Simulation summary

NiTi (P31m, No. 157), uniaxially strained by -1% along [0001] / PBEsol+DMFT / calculated bandgap energy: 0.00 eV; vs observed: unstrained NiTi (phase not stated): band gap 0 eV (metallic, no gap)
NpTe (Pm-3m, No. 221) / HSE06 / calculated bandgap energy: 0.00 eV
CaCu2O3 (Pmmn), -1% biaxial strain in the (001) plane / r2SCAN+D3(BJ)-ATM / calculated bandgap energy: 0.00 eV
C6H14AuN4O12 (P-1, No. 2) / BEEF-vdW / calculated bandgap energy: 0.00 eV
SrBi2S4 (R-3m, No. 166) / r2SCAN+D3(BJ) / calculated bandgap energy: 1.42 eV
SnGe5Se12 (C2, No. 5), uniaxially strained by -1% along [100] / r²SCAN / calculated bandgap energy: 1.91 eV
CuInSi2O6 (R3, No. 146) / M06-SX / calculated bandgap energy: 2.94 eV
scheelite-type SrMoO4 (I41/a, No. 88) / DSH / calculated bandgap energy: 6.98 eV
Cs2YbBrCl3 (C2/m, No. 12) / DD-RSH-CAM (remark: 4f levels left out) / calculated bandgap energy: 8.04 eV
Mo2SSe3 (Cm, No. 8) / B3PW91 / calculated bandgap energy: 1.88 eV
MnNiSeS (Pmm2, No. 25), uniaxially strained by +1% along [010] / HSE06 / calculated bandgap energy: 0.00 eV
Ag2GeS3 (Cc, No. 9), -3% equibiaxial strain in (001) / MN15 / calculated bandgap energy: 3.06 eV; vs observed: unstrained Ag2GeS3 (Cmc21): band gap 2.04 eV (powder, UV-vis diffuse reflectance)